Relaxed structures from a DFT study of Cu on Ti's site in Pb2ZrTiO6 (R3m)

They can include metastable forms and reference structures, such as a clean host or a free molecule. Learned potentials proposed many of the starting structures, and made any amorphous part.

A periodic cell (CuO36Pb12Ti5Zr6, atomic moments summing to 2.8 μB), relaxed in r2SCAN with forces of up to 0.15 eV/Å left:
60
Lattice="5.7339 -6.621 -4.7477 -2.867 8.2762 -4.7477 5.7339 6.621 4.7477" pbc="T T T"
O 3.121 0.096 -7.646
O 4.123 2.645 -7.601
Pb 2.929 4.859 -7.187
Cu 2.865 1.657 -6.346
O 5.573 -1.642 -5.306
O 4.438 1.013 -5.289
O 2.624 3.359 -5.299
O 4.363 5.656 -5.33
O 1.47 5.951 -5.254
O 7.222 5.956 -5.27
Pb 5.653 3.214 -4.835
Pb 0.108 3.33 -4.82
Zr 5.713 -0.024 -3.866
Zr 8.606 4.913 -3.894
Zr 2.883 4.981 -3.864
O 7.176 -0.97 -2.863
O 0.204 1.77 -2.883
O 5.965 1.768 -2.886
O 4.293 3.903 -2.88
O 3.107 6.751 -2.88
O 1.402 8.885 -2.855
O 7.124 8.864 -2.858
O 4.107 9.266 -2.868
O 3.004 -3.222 -2.831
O 4.107 -0.709 -2.837
O 1.281 4.253 -2.85
O 7.003 4.308 -2.794
Pb 8.552 1.569 -2.474
Pb 2.823 1.683 -2.483
Pb -0.089 6.662 -2.433
Pb 5.847 6.657 -2.442
Ti 2.899 -1.656 -1.497
Ti 8.626 -1.683 -1.498
Ti -0.026 3.318 -1.502
Ti 5.735 3.322 -1.505
Ti 2.865 8.268 -1.495
O 8.401 0.002 -0.555
O 4.374 2.341 -0.566
O 1.492 2.63 -0.563
O 7.248 7.216 -0.57
O 4.37 7.601 -0.554
O 4.362 12.271 -0.575
O 2.647 -0.004 -0.545
O 10.124 2.352 -0.546
O 7.213 2.618 -0.54
O 5.534 4.945 -0.538
O 1.537 7.318 -0.546
O 2.667 9.928 -0.548
Pb 0.042 -0.031 -0.058
Pb 5.796 -0.004 -0.057
Pb 2.843 4.962 -0.065
Pb 8.558 5.062 -0.091
Zr 2.9 1.66 0.849
Zr 8.613 1.682 0.858
Zr 5.72 6.633 0.865
O 2.999 3.424 1.877
O 7.142 5.592 1.874
O 4.123 5.914 1.899
O 4.313 10.578 1.891
Pb 5.842 3.312 2.275

A periodic cell (CuO36Pb12Ti5Zr6, atomic moments summing to 1 μB), relaxed in r2SCAN with forces of up to 0.13 eV/Å left:
60
Lattice="5.7339 -6.621 -4.7477 -2.867 8.2762 -4.7477 5.7339 6.621 4.7477" pbc="T T T"
O 3.108 0.18 -7.708
O 1.768 2.608 -7.688
O 4.808 3.704 -7.239
Cu 2.915 1.661 -6.371
O 5.803 -1.687 -5.252
O 4.447 0.884 -5.328
O 1.39 5.712 -5.27
O 4.339 5.743 -5.294
O 7.203 5.781 -5.28
O 3.02 3.201 -5.096
Pb 5.52 3.237 -4.945
Zr 5.63 -0.014 -3.856
Zr 2.822 4.985 -3.937
Zr 8.552 4.997 -3.912
Pb 2.557 1.761 -3.139
O 5.886 1.737 -2.853
O -1.231 4.191 -2.891
O 1.579 9.026 -2.877
O 7.238 -0.898 -2.824
O 1.496 4.017 -2.751
O 4.503 4.179 -2.805
O 3.026 6.678 -2.832
O 4.386 8.969 -2.788
O 4.149 -0.781 -2.716
Pb 5.581 -3.286 -2.556
Pb 8.371 1.816 -2.56
O 7.316 4.053 -2.622
Pb -0.169 6.475 -2.499
Pb 5.511 6.727 -2.477
Ti 5.696 3.358 -1.579
Ti 2.822 -1.663 -1.544
Ti 8.544 -1.616 -1.49
Ti -0.016 3.26 -1.497
Ti 2.757 8.286 -1.54
O 4.395 2.413 -0.572
O 10.015 2.493 -0.6
O 4.335 12.179 -0.597
O 8.658 -0.086 -0.461
O 7.156 2.311 -0.507
O 1.344 2.398 -0.459
O 1.54 7.333 -0.504
O 4.286 7.308 -0.546
O 5.847 4.842 -0.434
O 2.956 9.801 -0.417
O 2.62 -0.235 -0.283
O 7.21 7.248 -0.273
Pb 2.648 5.123 -0.222
Pb 8.302 5.111 -0.216
Pb 5.517 10.054 -0.204
Pb 5.928 0.126 -0.077
Zr 2.98 1.566 0.495
Zr 8.661 1.713 0.855
Zr 5.602 6.612 0.884
O 2.841 3.227 1.936
O 8.651 3.389 1.917
O 4.186 5.459 1.879
O 5.758 8.332 1.938
O 7.111 5.601 2.012
Pb 5.706 3.454 2.211
Pb 5.598 6.59 4.556

A periodic cell (CuO36Pb12Ti5Zr6, atomic moments summing to 1 μB), relaxed in r2SCAN with forces of up to 0.13 eV/Å left:
60
Lattice="5.7339 -6.621 -4.7477 -2.867 8.2762 -4.7477 5.7339 6.621 4.7477" pbc="T T T"
O 4.232 2.633 -7.761
Pb 3.043 4.689 -7.283
Cu 2.896 1.652 -6.337
O 5.792 -1.618 -5.305
O 4.421 0.923 -5.315
O 4.211 5.905 -5.308
O 3.002 3.325 -5.232
O 1.317 5.792 -5.183
O 7.036 5.814 -5.196
Pb 5.495 3.124 -4.959
O 1.864 0.06 -3.993
Zr 8.522 4.975 -3.957
Zr 5.597 -0.046 -3.88
Zr 2.812 4.967 -3.93
O 7.218 -0.751 -2.861
O 5.765 1.787 -2.865
O -1.256 4.249 -2.898
O 4.482 4.226 -2.891
O 4.17 9.207 -2.933
O 4.176 -0.863 -2.772
O 1.46 4.097 -2.765
O 8.732 6.711 -2.844
O 3.043 6.758 -2.85
O 7.207 4.122 -2.747
O 7.172 9.044 -2.667
O 1.504 9.096 -2.736
Pb 8.301 1.519 -2.557
Pb 5.553 6.476 -2.649
Pb 2.824 1.813 -2.517
Pb -0.241 6.544 -2.506
Ti -0.025 3.255 -1.581
Ti 8.602 -1.707 -1.528
Ti 2.962 -1.647 -1.507
Ti 5.727 3.362 -1.536
Ti 2.817 8.277 -1.543
O 4.484 7.599 -0.651
O 2.796 0.044 -0.554
O 1.441 2.568 -0.578
O 5.799 5.055 -0.578
O 3.06 9.973 -0.56
O 4.202 12.574 -0.64
O 8.441 0.028 -0.525
O 10.066 2.548 -0.511
O 4.321 2.607 -0.548
O 7.159 2.558 -0.547
Pb 8.529 4.712 -0.381
O 1.597 7.484 -0.441
Pb 2.542 4.895 -0.168
Pb 0.223 -0.059 -0.073
Pb 5.965 -0.053 -0.145
Pb 5.583 9.942 -0.137
Zr 3.004 1.658 0.821
Zr 5.463 6.615 0.831
Zr 8.719 1.605 0.878
O 5.714 8.431 1.836
O 2.716 3.449 1.885
O 8.456 3.438 1.877
O 7.139 5.85 1.938
O 4.15 5.789 2
Pb 5.998 3.173 2.155

A periodic cell (CuO36Pb12Ti5Zr6, charge +1, atomic moments summing to 1.9 μB), relaxed in r2SCAN with forces of up to 0.25 eV/Å left:
60
Lattice="5.7339 -6.621 -4.7477 -2.867 8.2762 -4.7477 5.7339 6.621 4.7477" pbc="T T T"
O 4.184 2.539 -7.572
Pb 2.922 4.826 -7.15
Cu 2.824 1.7 -6.328
O 5.71 -1.681 -5.26
O 2.72 3.366 -5.28
O 4.343 5.732 -5.287
O 7.166 5.742 -5.258
O 4.234 0.812 -5.206
O 1.396 5.779 -5.219
Pb 5.911 3.503 -5.062
Pb 0.24 3.365 -4.879
Pb 2.894 -1.553 -4.733
O 4.734 1.604 -4.051
Zr 5.841 -0.214 -3.942
Zr 2.989 4.911 -3.833
Zr 8.659 4.976 -3.821
O 7.082 3.828 -2.915
O 4.255 -0.852 -2.795
O 7.315 -0.788 -2.768
O 4.426 3.995 -2.779
O 1.33 4.133 -2.835
O 2.762 6.678 -2.847
O 8.519 6.701 -2.784
O 1.487 9.001 -2.84
O 4.247 8.973 -2.831
O 7.169 9.039 -2.83
Pb 0.303 6.668 -2.586
Pb 8.747 1.846 -2.507
Pb 5.887 6.907 -2.511
Pb 2.816 1.596 -2.447
Ti 8.632 -1.595 -1.46
Ti 0.042 3.291 -1.503
Ti 5.751 3.457 -1.452
Ti 2.919 8.301 -1.46
Ti 2.907 -1.667 -1.449
O 4.393 2.332 -0.651
O 7.133 2.348 -0.636
O 2.846 -0.044 -0.479
O 10.06 2.449 -0.51
O 1.427 2.501 -0.51
O 1.437 7.426 -0.524
O 4.24 7.383 -0.483
O 7.096 7.501 -0.513
O 2.831 9.918 -0.539
O 4.289 12.402 -0.506
O 8.67 -0.08 -0.42
O 5.766 4.907 -0.413
Pb 0.027 0.035 -0.004
Pb 5.73 0.017 -0.04
Pb 3.003 5.035 -0.017
Zr 8.555 1.724 0.816
Zr 2.886 1.681 0.855
Zr 5.773 6.692 0.895
O 2.924 3.419 1.872
O 8.572 3.421 1.903
O 4.292 5.708 1.947
O 7.27 5.765 1.921
O 5.729 8.387 1.961
O 4.297 10.626 1.986
Pb 5.765 3.472 2.347

A periodic cell (CuO36Pb12Ti5Zr6, charge +1, atomic moments summing to 1.9 μB), relaxed in r2SCAN with forces of up to 0.11 eV/Å left:
60
Lattice="5.7339 -6.621 -4.7477 -2.867 8.2762 -4.7477 5.7339 6.621 4.7477" pbc="T T T"
O 4.279 2.199 -7.614
Cu 2.903 1.744 -6.265
O 4.19 0.608 -5.353
O 2.808 3.379 -5.282
O 1.394 5.76 -5.25
O 4.254 5.933 -5.251
O 5.896 -1.668 -5.234
O 7.121 5.742 -5.145
Pb 0.327 3.266 -4.878
Pb 2.893 -1.518 -4.819
Pb 5.786 3.289 -4.741
O 7.632 6.506 -3.97
Zr 5.707 0.015 -3.909
Zr 2.922 4.996 -3.848
O 7.32 -0.788 -2.862
O 1.544 9.032 -2.879
O 7.328 9.073 -2.856
O 4.271 -0.978 -2.845
O 5.601 1.728 -2.849
O 7.189 3.942 -2.826
O 1.426 3.996 -2.83
O 4.428 4.138 -2.811
O 2.746 6.663 -2.759
O 4.296 8.896 -2.822
O -1.303 4.234 -2.691
Pb 5.585 -3.31 -2.459
Pb 5.664 6.717 -2.461
Pb 0.056 6.762 -2.48
Pb 2.963 1.731 -2.403
Pb 8.68 1.689 -2.402
Ti 8.462 -1.574 -1.576
Ti 2.885 -1.627 -1.458
Ti 5.789 3.328 -1.48
Ti 0.063 3.385 -1.476
Ti 2.862 8.255 -1.513
O 2.957 0.017 -0.557
O 8.726 0.008 -0.576
O 7.116 7.45 -0.612
O 2.894 9.881 -0.551
O 1.441 2.447 -0.483
O 7.126 2.369 -0.498
O 4.285 2.513 -0.51
O 10.069 2.506 -0.512
O 5.784 4.896 -0.478
O 4.162 7.323 -0.46
O 1.336 7.563 -0.55
O 4.283 12.471 -0.518
Pb 0.014 0.241 -0.2
Pb 5.689 0.085 -0.069
Pb 2.969 5.028 -0.102
Zr 3.033 11.349 0.778
Zr 8.616 1.65 0.903
Zr 2.872 1.705 0.945
Zr 5.76 6.685 0.865
O 4.334 5.617 1.924
O 7.257 5.705 1.884
O 5.675 8.379 1.915
O 8.592 3.341 1.972
O 2.881 3.358 2.083
Pb 5.845 3.578 2.152

A periodic cell (CuO36Pb12Ti5Zr6, charge -2, net moment 1 μB), relaxed in HSE06 with forces of up to 0.11 eV/Å left:
60
Lattice="5.7339 -6.621 -4.7477 -2.867 8.2762 -4.7477 5.7339 6.621 4.7477" pbc="T T T"
O 4.168 2.481 -7.593
Pb 2.742 4.884 -7.107
Cu 2.921 1.687 -6.267
O 7.156 5.811 -5.351
O 4.412 0.66 -5.285
O 2.629 3.489 -5.269
O 4.336 5.762 -5.293
O 1.434 5.956 -5.257
O 5.777 -1.74 -5.247
Pb 2.915 -1.341 -4.852
Pb 0.252 3.275 -4.797
Pb 5.801 3.304 -4.743
Pb 8.519 8.264 -4.698
Zr 8.686 4.869 -3.919
Zr 5.739 -0.004 -3.846
Zr 2.91 4.987 -3.827
O 8.512 6.616 -2.984
O 7.078 8.971 -2.971
O 7.288 -0.925 -2.882
O 5.871 1.742 -2.887
O 4.337 3.977 -2.85
O 7.041 4.14 -2.925
O 2.917 6.763 -2.862
O 1.401 8.944 -2.899
O 4.117 9.17 -2.885
O 2.996 -3.239 -2.779
O 4.198 -0.825 -2.844
O 1.339 4.167 -2.848
Pb 6.086 6.731 -2.506
Pb 8.563 1.618 -2.408
Pb 2.804 1.69 -2.411
Pb 0.032 6.728 -2.374
Ti 8.562 -1.656 -1.483
Ti 2.856 -1.644 -1.49
Ti -0.03 3.327 -1.479
Ti 5.717 3.348 -1.486
Ti 2.942 8.242 -1.499
O 2.784 0.02 -0.591
O 8.534 -0.003 -0.6
O 4.367 2.414 -0.558
O 10.096 2.403 -0.564
O 1.497 2.524 -0.592
O 7.2 2.527 -0.621
O 1.501 7.365 -0.574
O 2.709 9.911 -0.602
O 4.309 12.368 -0.588
O 5.7 4.924 -0.547
O 7.217 7.343 -0.54
O 4.315 7.537 -0.526
Pb 5.647 0.013 0.005
Pb 2.82 4.958 -0.005
Zr 2.81 1.652 0.88
Zr 8.521 1.751 0.861
Zr 5.739 6.624 0.86
O 2.94 3.401 1.856
O 7.231 5.675 1.853
O 4.234 5.769 1.877
O 5.885 8.369 1.857
O 4.352 10.64 1.95
Pb 5.648 3.392 2.315

A periodic cell (CuO36Pb12Ti5Zr6, charge -3), relaxed in HSE06 with forces of up to 0.13 eV/Å left:
60
Lattice="5.7339 -6.621 -4.7477 -2.867 8.2762 -4.7477 5.7339 6.621 4.7477" pbc="T T T"
Pb 2.85 1.674 -9.337
O 4.381 2.308 -7.701
Pb 2.636 4.885 -7.165
Cu 3.272 1.921 -5.47
O 7.134 5.725 -5.352
O 4.336 0.426 -5.301
O 2.495 3.58 -5.297
O 4.329 5.751 -5.273
O 1.488 5.981 -5.282
O 5.745 -1.792 -5.198
Pb 3.115 -1.549 -4.843
Pb 0.198 3.127 -4.849
Pb 5.741 3.374 -4.742
Zr 5.832 -0.014 -3.861
Zr 8.671 4.855 -3.919
Zr 2.833 5.02 -3.813
O 8.479 6.592 -2.991
O 7.131 9.052 -3.017
O 1.563 9.163 -2.954
O 4.27 -0.9 -2.888
O 7.298 -0.925 -2.858
O 5.632 1.727 -2.888
O 4.305 4.036 -2.89
O 7.037 4.065 -2.894
O 2.796 6.79 -2.865
O 3.011 -3.252 -2.778
O 1.327 4.044 -2.836
O 4.245 9.068 -2.771
Pb 8.898 1.57 -2.462
Pb 3.071 1.707 -2.479
Pb -0.244 6.827 -2.476
Pb 6.196 6.909 -2.492
Pb 2.659 11.455 -2.444
Ti 2.83 -1.652 -1.488
Ti 8.551 -1.668 -1.454
Ti 0.038 3.329 -1.484
Ti 5.787 3.376 -1.503
Ti 2.896 8.208 -1.498
O 2.999 0.024 -0.611
O 8.57 -0.029 -0.569
O 1.413 2.438 -0.571
O 4.292 2.51 -0.636
O 10.004 2.471 -0.568
O 1.342 7.487 -0.613
O 2.763 9.921 -0.604
O 7.085 2.499 -0.55
O 5.655 4.92 -0.5
O 6.923 7.532 -0.474
O 4.36 12.424 -0.511
O 4.099 7.413 -0.423
Pb 5.568 -0.046 -0.064
Pb 2.988 5.022 -0.003
Zr 2.849 1.708 0.802
Zr 8.481 1.711 0.837
Zr 5.817 6.546 0.92
O 2.976 3.414 1.851
O 7.31 5.724 1.917
O 4.193 5.773 1.898
O 5.594 8.323 1.907
O 4.32 10.71 1.997

A periodic cell (CuO36Pb12Ti5Zr6, charge +1), relaxed in HSE06 with forces of up to 0.13 eV/Å left:
60
Lattice="5.7339 -6.621 -4.7477 -2.867 8.2762 -4.7477 5.7339 6.621 4.7477" pbc="T T T"
O 4.161 2.448 -7.583
Pb 2.981 4.865 -7.179
Cu 2.86 1.635 -6.413
O 4.232 0.874 -5.394
O 2.9 3.207 -5.377
O 5.648 -1.642 -5.307
O 4.315 5.719 -5.297
O 1.423 5.781 -5.303
O 7.178 5.828 -5.295
Pb 2.911 -1.519 -4.794
Pb 5.533 3.199 -4.818
Zr 8.541 4.89 -3.893
Zr 5.815 -0.064 -3.828
Zr 2.831 5.002 -3.83
O 4.159 -0.821 -2.873
O 5.638 1.721 -2.871
O 4.301 4 -2.885
O 8.681 6.755 -2.865
O 4.25 9.044 -2.881
O 7.214 -0.906 -2.806
O 1.325 4.075 -2.849
O 7.057 4.089 -2.798
O 2.921 6.693 -2.844
O 1.522 9.021 -2.844
O 7.252 8.985 -2.811
Pb 3.029 1.679 -2.483
Pb 8.741 1.587 -2.418
Pb -0.133 6.572 -2.443
Pb 5.697 6.737 -2.447
Ti 2.916 -1.664 -1.486
Ti 0.038 3.293 -1.469
Ti 5.81 3.327 -1.516
Ti 2.821 8.266 -1.457
Ti 8.617 -1.706 -1.449
O 8.581 -0.037 -0.552
O 10.029 2.443 -0.571
O 5.637 4.936 -0.561
O 7.269 7.392 -0.637
O 4.313 7.469 -0.581
O 4.295 12.427 -0.553
O 2.786 -0.027 -0.529
O 7.115 2.447 -0.519
O 1.373 2.496 -0.509
O 4.256 2.463 -0.536
O 1.438 7.446 -0.525
O 2.893 9.926 -0.54
Pb 0.11 -0.058 -0.114
Pb 5.837 0.046 0.004
Pb 2.983 4.892 -0.033
Pb 5.704 9.943 -0.004
Zr 2.943 1.636 0.861
Zr 8.644 1.68 0.879
Zr 5.736 6.619 0.876
O 2.835 3.392 1.883
O 8.576 3.381 1.914
O 7.185 5.69 1.877
O 4.21 5.774 1.865
O 5.665 8.363 1.881
O 4.35 10.738 1.872
Pb 5.904 3.359 2.3

A periodic cell (CuO36Pb12Ti5Zr6, charge +1, net moment 4 μB), relaxed in HSE06 with forces of up to 0.15 eV/Å left:
60
Lattice="5.7339 -6.621 -4.7477 -2.867 8.2762 -4.7477 5.7339 6.621 4.7477" pbc="T T T"
O 4.229 2.475 -7.67
O 3.038 0.064 -7.624
Pb 3.032 4.878 -7.182
Cu 2.947 1.672 -6.413
O 5.64 -1.645 -5.341
O 4.479 1.006 -5.344
O 3.091 3.34 -5.318
O 1.434 5.791 -5.313
O 4.335 5.805 -5.279
O 7.204 5.838 -5.31
Pb -2.802 8.23 -4.776
Pb 5.314 3.077 -4.689
Zr 5.762 -0.088 -3.875
Zr 8.478 4.916 -3.872
Zr 2.772 4.995 -3.869
O 4.151 -0.825 -2.898
O 5.662 1.726 -2.898
O 1.325 4.087 -2.858
O 4.351 4.06 -2.901
O 7.276 9.027 -2.85
O 4.263 9.063 -2.902
O 7.206 -0.95 -2.846
O 7.057 4.031 -2.83
O 3.004 6.702 -2.844
O 1.546 9.016 -2.827
Pb -0.212 6.541 -2.484
Pb 5.533 6.656 -2.482
Pb 2.889 1.604 -2.415
Pb 8.604 1.68 -2.425
Ti 2.888 -1.663 -1.464
Ti 8.609 -1.682 -1.456
Ti 0.018 3.274 -1.491
Ti 5.761 3.333 -1.462
Ti 2.809 8.261 -1.457
O 2.816 -0.02 -0.562
O 8.562 -0.006 -0.57
O 4.282 2.464 -0.575
O 7.124 2.473 -0.553
O 10.007 2.489 -0.604
O 5.682 4.955 -0.561
O 4.398 7.501 -0.592
O 2.936 9.929 -0.571
O 4.346 12.368 -0.578
O 1.393 2.513 -0.541
O 1.564 7.406 -0.472
O 7.326 7.42 -0.529
Pb 5.868 0.034 -0.014
Pb 2.856 4.912 0.002
Pb 5.578 9.94 -0.006
Pb 8.572 4.952 0.07
Zr 2.954 1.631 0.888
Zr 8.682 1.632 0.885
Zr 5.663 6.591 0.92
O 8.585 3.429 1.825
O 4.358 10.697 1.81
O 2.844 3.375 1.897
O 7.186 5.708 1.89
O 4.161 5.756 1.876
O 5.709 8.357 1.886
Pb 5.839 3.285 2.337

A periodic cell (CuO36Pb12Ti5Zr6, charge +1, net moment 2 μB), relaxed in DD-RSH-CAM with forces of up to 0.23 eV/Å left:
60
Lattice="5.7339 -6.621 -4.7477 -2.867 8.2762 -4.7477 5.7339 6.621 4.7477" pbc="T T T"
O 4.167 2.627 -7.777
Cu 2.956 1.809 -6.532
O 2.885 3.432 -5.395
O 5.757 -1.63 -5.325
O 7.11 5.764 -5.296
O 1.365 5.893 -5.252
O 4.025 0.891 -5.187
O 4.289 5.888 -5.249
O 2.649 0.744 -4.98
Pb 5.879 3.307 -4.75
Pb 2.904 8.162 -4.757
Zr 2.869 4.861 -3.974
Zr 5.741 -0.044 -3.797
Zr 8.615 5.067 -3.828
O 4.155 -0.825 -2.865
O 7.108 4.105 -2.9
O 1.293 4.215 -2.899
O 2.851 6.697 -2.864
O 8.658 6.809 -2.93
O 1.488 9.027 -2.856
O 4.159 9.067 -2.861
O 7.22 9.105 -2.871
O 7.208 -0.865 -2.839
O 5.763 1.783 -2.848
O 4.434 4.222 -2.838
Pb 5.815 -3.471 -2.511
Pb 2.666 1.477 -2.49
Pb 5.461 6.394 -2.529
Pb 0.273 6.487 -2.52
Pb 8.498 1.721 -2.37
Pb 2.913 11.542 -2.368
Ti 2.892 -1.674 -1.509
Ti 8.576 -1.661 -1.454
Ti -0.038 3.329 -1.496
Ti 5.697 3.28 -1.494
Ti 2.856 8.287 -1.475
O 2.776 0.021 -0.595
O 8.539 0.012 -0.555
O 7.171 2.536 -0.582
O 10.062 2.478 -0.596
O 1.435 2.612 -0.605
O 5.823 5.052 -0.591
O 1.355 7.495 -0.575
O 4.32 7.478 -0.573
O 2.83 9.911 -0.57
O 4.282 12.39 -0.602
O 4.333 2.596 -0.518
Pb 0.02 0.007 -0.045
Pb 2.68 4.783 -0.05
Pb 8.474 4.841 -0.011
Pb 5.653 9.942 0.008
Zr 2.943 1.645 0.841
Zr 8.576 1.606 0.917
Zr 5.528 6.516 0.944
O 7.195 5.787 1.826
O 5.873 8.354 1.787
O 4.379 10.678 1.841
O 2.78 3.419 1.87
O 8.549 3.408 1.892
O 4.159 5.723 1.969

A periodic cell (CuO36Pb12Ti5Zr6, net moment 3 μB), relaxed in DD-RSH-CAM:
60
Lattice="5.7339 -6.621 -4.7477 -2.867 8.2762 -4.7477 5.7339 6.621 4.7477" pbc="T T T"
Pb 2.872 1.627 -9.464
O 4.221 2.426 -7.627
Pb 2.892 4.875 -7.096
Cu 2.87 1.659 -6.348
O 5.729 -1.656 -5.338
O 4.333 0.834 -5.325
O 2.887 3.345 -5.335
O 1.42 5.794 -5.32
O 4.313 5.793 -5.325
O 7.169 5.81 -5.34
Pb 2.872 -1.523 -4.739
Pb 5.592 3.23 -4.713
Pb 0.103 3.289 -4.701
Pb 2.888 8.295 -4.707
Zr 5.739 -0.024 -3.855
Zr 8.591 4.916 -3.875
Zr 2.872 4.995 -3.846
O 4.2 -0.863 -2.879
O 7.265 -0.865 -2.879
O 5.72 1.749 -2.895
O 4.364 4.045 -2.883
O 1.363 4.064 -2.886
O 7.068 4.067 -2.881
O 2.868 6.735 -2.88
O 8.594 6.699 -2.886
O 1.512 9.049 -2.891
O 7.238 9.04 -2.876
O 4.225 9.056 -2.901
Pb 8.61 1.633 -2.39
Pb 2.884 1.677 -2.397
Pb 5.859 6.747 -2.368
Pb -0.094 6.704 -2.348
Ti 2.879 -1.658 -1.48
Ti 8.607 -1.661 -1.48
Ti -0.004 3.316 -1.482
Ti 5.749 3.335 -1.491
Ti 2.87 8.271 -1.482
O 2.854 -0.009 -0.584
O 8.609 -0.009 -0.593
O 1.418 2.492 -0.586
O 4.305 2.484 -0.584
O 7.154 2.473 -0.589
O 10.049 2.477 -0.588
O 5.732 4.957 -0.592
O 7.151 7.44 -0.573
O 1.45 7.462 -0.575
O 4.286 7.465 -0.581
O 2.871 9.936 -0.603
O 4.298 12.427 -0.587
Pb 2.876 4.971 0.026
Zr 2.879 1.659 0.872
Zr 8.605 1.698 0.878
Zr 5.74 6.627 0.875
O 2.85 3.404 1.866
O 8.596 3.409 1.886
O 4.222 5.736 1.855
O 7.24 5.735 1.86
O 5.729 8.382 1.857
O 4.388 10.7 1.859
Pb 5.767 3.344 2.37

A periodic cell (CuO36Pb12Ti5Zr6, charge -1, net moment 2 μB), relaxed in DD-RSH-CAM:
60
Lattice="5.7339 -6.621 -4.7477 -2.867 8.2762 -4.7477 5.7339 6.621 4.7477" pbc="T T T"
Pb 2.867 1.637 -9.465
O 4.224 2.431 -7.622
Pb 2.878 4.859 -7.097
Cu 2.87 1.659 -6.337
O 5.734 -1.67 -5.326
O 4.325 0.81 -5.319
O 2.87 3.347 -5.321
O 1.417 5.806 -5.317
O 4.316 5.804 -5.323
O 7.165 5.812 -5.338
Pb 2.877 -1.502 -4.749
Pb 5.624 3.24 -4.749
Pb 0.109 3.272 -4.739
Pb 2.882 8.281 -4.715
Zr 5.734 -0.01 -3.858
Zr 8.6 4.917 -3.868
Zr 2.873 4.976 -3.846
O 4.197 -0.853 -2.877
O 7.271 -0.856 -2.885
O 5.726 1.748 -2.891
O 1.364 4.061 -2.879
O 4.369 4.051 -2.878
O 7.082 4.077 -2.867
O 2.871 6.732 -2.884
O 8.592 6.699 -2.882
O 7.234 9.049 -2.874
O 1.511 9.054 -2.89
O 4.224 9.062 -2.895
Pb 8.611 1.649 -2.385
Pb 2.884 1.684 -2.396
Pb -0.098 6.691 -2.368
Pb 5.859 6.717 -2.385
Ti 2.878 -1.658 -1.484
Ti 8.602 -1.659 -1.481
Ti -0.002 3.32 -1.486
Ti 5.748 3.333 -1.497
Ti 2.87 8.267 -1.488
O 2.855 -0.004 -0.586
O 8.609 -0.006 -0.591
O 1.42 2.485 -0.585
O 4.306 2.481 -0.585
O 7.157 2.471 -0.588
O 10.048 2.471 -0.587
O 5.732 4.945 -0.583
O 7.149 7.428 -0.57
O 1.453 7.457 -0.577
O 4.28 7.459 -0.578
O 2.867 9.933 -0.598
O 4.298 12.433 -0.586
Pb 2.871 4.987 0.03
Zr 2.878 1.662 0.871
Zr 8.6 1.701 0.879
Zr 5.743 6.631 0.874
O 2.855 3.408 1.863
O 8.6 3.412 1.888
O 4.223 5.736 1.853
O 7.244 5.739 1.86
O 5.729 8.375 1.86
O 4.379 10.706 1.879
Pb 5.757 3.341 2.371

A periodic cell (CuO36Pb12Ti5Zr6, charge -2, net moment 1 μB), relaxed in DD-RSH-CAM:
60
Lattice="5.7339 -6.621 -4.7477 -2.867 8.2762 -4.7477 5.7339 6.621 4.7477" pbc="T T T"
O 4.188 2.43 -7.61
Pb 2.746 4.914 -7.068
Cu 2.93 1.678 -6.26
O 7.126 5.76 -5.373
O 5.816 -1.731 -5.275
O 4.4 0.627 -5.279
O 2.681 3.507 -5.26
O 4.299 5.817 -5.309
O 1.399 5.909 -5.281
Pb 2.903 -1.354 -4.81
Pb 0.279 3.278 -4.761
Pb 5.822 3.301 -4.71
Pb 2.774 8.287 -4.711
Pb 8.522 8.263 -4.675
Zr 8.695 4.869 -3.914
Zr 5.736 -0.002 -3.842
Zr 2.933 4.987 -3.818
O 8.458 6.615 -2.997
O 7.106 9 -2.964
O 4.219 -0.873 -2.857
O 7.309 -0.886 -2.885
O 5.813 1.738 -2.891
O 4.4 4.046 -2.861
O 1.376 4.114 -2.857
O 7.093 4.076 -2.921
O 2.839 6.771 -2.864
O 1.432 9.017 -2.912
O 4.153 9.097 -2.891
Pb 6.096 6.758 -2.489
Pb 8.57 1.626 -2.375
Pb 2.803 1.677 -2.376
Pb 0.045 6.721 -2.339
Ti 2.849 -1.651 -1.502
Ti 8.558 -1.654 -1.494
Ti -0.028 3.33 -1.482
Ti 5.715 3.342 -1.482
Ti 2.941 8.245 -1.498
O 2.831 0.021 -0.613
O 8.589 -0.009 -0.616
O 1.458 2.474 -0.606
O 4.325 2.466 -0.586
O 7.175 2.471 -0.62
O 10.06 2.452 -0.585
O 5.749 4.911 -0.556
O 1.469 7.423 -0.581
O 2.772 9.924 -0.616
O 4.28 12.413 -0.6
O 7.175 7.36 -0.547
O 4.277 7.488 -0.536
Pb 2.841 4.964 0.027
Zr 2.796 1.647 0.882
Zr 8.521 1.745 0.872
Zr 5.734 6.628 0.855
O 2.873 3.404 1.846
O 7.258 5.733 1.846
O 5.825 8.366 1.85
O 8.664 3.392 1.948
O 4.241 5.715 1.857
O 4.404 10.692 1.931
Pb 5.63 3.379 2.343
